TcBr$_3$ (Pmmn) by r2SCAN+rVV10 -> average volume per atom 27.3 Å³/atom; vs observed: volume 26.39 Å³/atom (149 K, diffraction)
cubic perovskite EuLiH$_3$ by r2SCAN -> average volume per atom 10.3 Å³/atom; vs observed: volume 10.87 Å³/atom (diffraction)